Simulation summary

According to r2SCAN, 12R-K2LiAlF6 has a volumetric mass density of 3.04 g cm⁻³, a formation energy ΔEcp relative to the most competing phases of -29 meV/atom and a cohesive energy of 4.70 eV per atom. When K2LiAlF6 (high-temperature form, P3m1) is measured, the density is 2.998 g/cm³ (single crystal, X-ray density, X-ray diffraction).

At the r2SCAN level, LiAl(CN2)2 in C2/m shows a V/N of 9.8 Å³/atom.

According to r2SCAN0, LiCl in F-43m has a calculated min. direct gap of 8.50 eV, a volumetric mass density of 1.74 g cm⁻³ and a formation energy ΔEcp relative to the most competing phases of 5 meV/atom. Experiment gives LiCl (Fm-3m) a band gap of 9.4 eV. Experiment gives LiCl (cubic, Fm-3m) a density of 2.07 g/cm³ (298 K).

According to r2SCAN0, LiPO3 in C2221 has a formation enthalpy of -2.48 eV per atom. In experiments on LiPO3 (monoclinic, P2/c), the formation enthalpy is -1254.8 kJ/mol (298 K).

According to r2SCAN, TiVO2 in #166 has a B0 of 197 GPa.

At the r2SCAN+rVV10 level, CsCN in R3m shows a V/N of 24.3 Å³/atom.

According to PBE, potassium lanthanum tetrafluoride in #141 has a V/N of 17.6 Å³/atom.

At the PBE level, Pu5Ru3 in #140 shows a formation enthalpy of -0.10 eV per atom.

At the r2SCAN+rVV10 level, KCr3As3 in #11 shows a formation enthalpy of -0.29 eV per atom.

According to PBE, As in I41/amd has a calculated bandgap energy of 0.00 eV. When As (amorphous) is measured, the band gap is 1.18 eV (300 K).

According to r2SCAN, KBaCd2Tl2 in #194 has a V/N of 34.1 Å³/atom.

According to r2SCAN, Na3Cu2OsO6 in #12 has a total magnetic moment per atom of 0.00 μB/atom.

According to r2SCAN, ZnMnO3 in R3c has a highest magnetic moment on any atom of 2.47 μB, a magnetisation μ0M of 0.00 T and an E(lowest non-FM order) − E(FM) of -5.5 meV per magnetic atom.

At the r2SCAN+rVV10 level, Eu2GeO4 in #139 shows a volumetric mass density of 8.22 g cm⁻³, a cohesive energy of 5.61 eV per atom and an electronic DOS g(EF) of 0.27 per eV per atom.

At the HSE06 under pressure (with r2SCAN's cells and pressures) level, Cs2NaTlF6 in #225 shows a derivative of the HSE06 energy gap with respect to ln V of -2.32 eV and a change in the lowest direct HSE06 energy gap per unit volumetric strain of -2.32 eV.

At the r2SCAN level, Ba4Fe3SnO12 in #204 shows a V/N of 12.9 Å³/atom.

At the r2SCAN level, SrPdSn2Bi in I4mm shows a V/N of 27.9 Å³/atom.

According to PBE, LuCo2B6 in Immm (compare: mixture) has a DFT-PBE atomic volume of 8.70 Å³/atom and an energy of formation calculated with the PBE functional of -0.453 eV per atom.

At the r2SCAN+rVV10, at 300 K with vibrations level, BIBO in #5 shows a V(300 K) from r2SCAN with phonon contributions of 10.99 Å³/atom. In experiments on BiB3O6 (C2), the volume is 11.13 Å³/atom (diffraction).

At the r2SCAN+U level, NbMoF6 in P4/mmm shows a volumetric mass density of 3.58 g cm⁻³ and an electronic DOS g(EF) of 0.162 per eV per atom.

At the PBE level, CuB3S4 in #11 shows a calculated bandgap energy of 0.34 eV.

At the PBE level, Li15Al2Si3 in #160 shows a formation enthalpy of -0.20 eV per atom.

According to r2SCAN, MgNi4Ga3 in #229 has a volumetric mass density of 7.97 g cm⁻³, a formation energy ΔEcp relative to the most competing phases of 22 meV/atom, a cohesive energy of 3.95 eV per atom and an electronic DOS g(EF) of 0.47 per eV per atom.

At the r2SCAN level, CaBeF4 in Cmcm shows a high-frequency dielectric constant ε∞ (r2SCAN) of 2.02.